Calculated properties

When the (10-10) surface of 2H-SiC (space group P63mc) (10.7 Å film, hydrogen-capped) is calculated with DFT-PBE (remark: doubtful: it includes the strain energy of another functional's geometry), the surface energy relative to the bulk and H2 molecules is -0.069 J/m².
We ran DFT-PBE on a neutral v_In center in ordered Sc0.75In0.25N (space group R-3m) (32-atom supercell, elemental reference states) (remark: doubtful: it includes the strain energy of another functional's geometry) and found that its defect formation energy is 4.25 eV.
When Ag4In3Sn (space group Pmm2) is calculated with DFT (r2SCAN), the density of states within about 0.4 eV of the Fermi level is 0.321 states/eV per atom.
When a Zr_Li center in LiGa3 (space group Pm-3m) (substituted fraction x = 1/8) is calculated with DFT-PBEsol, the density of states within about 0.4 eV of the Fermi level is 0.354 states/eV per atom.
We ran PET-OMat-S (machine-learned potential) on a neutral Sb_i center in Sb2Se2Te (space group R-3m) (35-atom supercell, elemental reference states) (remark: doubtful: it includes the strain energy of another functional's geometry) and found that its defect formation energy is 2.56 eV.
We ran DFT-PBE on Y2Al3In3N8 (space group Cmm2) and found that its static permittivity is 12.3.
We ran AM05 on a neutral v_Ga center in Hf6FeGa2 (space group P-62m) (supercell of 27 atoms) and found that its density of states within about 0.4 eV of the Fermi level is 1.048 states/eV per atom.
We ran r2SCAN+rVV10 on a 2D slab of ordered In0.5Ga0.5S (space group R3m) (1-layer-thick film) (remark: doubtful) and found that its ionization energy is 6.86 eV.
We ran DFT-PBEsol on the (11-20) TaNbCN surface (space group R3m) (4.7 Å slab) and found that its work function is 4.19 eV.
We ran DFT-PBE on an In_Ge center in ordered Ge0.5Sn0.5O2 (space group Cmmm) (substituted fraction x = 1/4) (remark: doubtful: it includes the strain energy of another functional's geometry) and found that its substitution energy is 1.78 eV.
We ran DFT (LDA) on Rb2CaSnCl5Br (space group Amm2) and found that its volume is 31.4 Å³/atom.
When 2H-WSSe is calculated with DFT-PBE, the mean electron mass is 0.47 m_e.
When VAlBi (space group P3112) is calculated with DFT-PBE, the lattice constant a is 5.195 Å, the lattice constant c is 7.244 Å, the density is 8.441 g/cm³, the mean distance to the nearest neighbour is 2.824 Å and the shortest distance between two atoms is 2.806 Å.
We ran MACE-MPA-0 (machine-learned potential) on S substituting for B (site 1 of 2) in YSc3B8 (space group P6/mmm) (1 in 16) and found that its substitution energy is 1.50 eV.
We ran PBE+D3(BJ) on N substituting for S (site 7 of 7) in Sn4S7Se (space group Pm) (1 in 14) and found that its substitution energy is 3.02 eV.
When the (100) surface of TaIrSi2 (space group Pmn21) (6.2 Å film) is calculated with DFT-PBE, the work function is 4.60 eV.
We ran DFT-PBEsol on Sb substituting for Co in CoRh2O4 (space group I41/amd) (1 in 4) (remark: doubtful: the moment doesn't fit the electron count, so bands are partly filled on this k-mesh) and found that its net spin moment of the cell is 2.485 μB and its largest spin moment on one atom is 2.267 μB.
We ran WC on the (1 0 0) HfVO4 surface (space group P-421m) (4.7 Å slab) and found that its computed band gap is 0.00 eV.
When an Al_Zn center (site 2 of 2) in ordered Mg0.25Zn0.75O (space group I-42m) (substituted fraction x = 1/12) is calculated with PBE+D3, the substitution energy is -2.49 eV.
We ran PET-OMat-S+D3(BJ) (machine-learned potential) on a 2D slab of ordered GaTe0.5Se0.5 (space group R3m) (4-layer stack) and found that its cleavage energy is 0.30 J/m2.
We ran revPBE on the (1 1 0) ordered Sc0.5In0.5N surface (space group P4/mmm) (4.6 Å slab) and found that its electron affinity is 3.37 eV.
When TiCrC2 (space group R-3m) is calculated with DFT-PBEsol (remark: without LO-TO splitting), the top optical phonon is 735 cm-1.
When a neutral v_Tl center in erniggliite (Tl2As2SnS6) (supercell of 33 atoms) is calculated with DFT-PBE, the mean outward shift of the defect site's first shell of neighbours is -0.092 Å and the largest shift of a host atom is 0.379 Å.
When ordered Mg0.5Zn0.5O (space group Pmn21) is calculated with DFT-PBE, the computed band gap is 1.83 eV. Measurements on Mg0.5Zn0.5O (alloy, P63mc) find a band gap of 4.5 eV (film).
We ran DFT (r2SCAN) on Cd substituting for Al (site 5 of 6) in Al2PAs (space group Cm) (5.56% Cd) and found that its lattice constant a is 17.29 Å, its lattice constant b is 3.929 Å, its lattice constant c is 7.940 Å, its mean distance from the doped site to its 4 nearest neighbours is 2.577 Å and its change in volume per atom is 1.089 %.
We ran HSE06@PBE on ZrHfO4 (space group P21/m) and found that its computed smallest direct gap is 6.527 eV.
We ran WC on a neutral v_Si center (site 4 of 5) in ordered Ge0.5Si2.5N4 (space group Pm) (28-atom supercell, elemental reference states) (remark: doubtful: it includes the strain energy of another functional's geometry) and found that its defect formation energy is 11.36 eV.
We ran RPBE+D3 on AlIn2GaPAs3 (space group Pm) (remark: doubtful: it includes the strain energy of another functional's geometry) and found that its energy of mixing from In3GaPAs3 and Al3GaPAs3 in the Pm structure is 6.115 meV/atom.
When Zr substituting for Ti (site 7 of 7) in HfTi7Si8 (space group Pm) (1 in 14) is calculated with r2SCAN+D3(BJ) (remark: doubtful: it includes the strain energy of another functional's geometry), the substitution energy is -0.09 eV.
We ran DFT (r2SCAN) on the (1 1 0) rock-salt LiCl surface (19.7 Å slab) and found that its ionization energy is 7.03 eV.
When the (1 0 0) WTiO4 surface (space group I-4m2) (7.8 Å slab) is calculated with DFT (LDA), the work function is 4.19 eV.
When the (0001) 4H-Ge surface (slab thickness 6.7 Å, H-passivated) is calculated with DFT-PBE, the distance between the film's outermost nuclei other than H is 4.049 Å and the shortest distance between two atoms other than H is 2.474 Å.